Crystal	Space group	System	measured	Functional	Calculated bandgap energy [eV]
MnP-type vanadium arsenide	Pnma	no spin	VAs (Pnma): band gap 0 eV (metallic, no gap)	r²SCAN+rVV10	0.00
CdZn3Se4	I-42m	-	CdZn3Se4 (alloy, F-43m): band gap 2.46 eV (film, 15 K, photoluminescence)	DFT-HSE06	2.11
monoclinic germanium phosphide	-	-	band gap 0.9 eV	evGW0	1.27
TlTaWO6	Ima2	-	-	DD-r²SCANH with spin-orbit coupling	5.22
quicklime	-	-	band gap 7.09 eV (rock-salt)	an optimally tuned hybrid	6.37
CsCr5S8	C2/m	-	-	DFT-HSE06	2.07
NaMgAs	P4/nmm	-	-	DFT-HSE06	1.78
skutterudite cobalt triantimonide	-	no spin	CoSb3 (skutterudite, Im-3): band gap 0.04 eV (single crystal, Shubnikov-de Haas)	r²SCAN+rVV10	0.48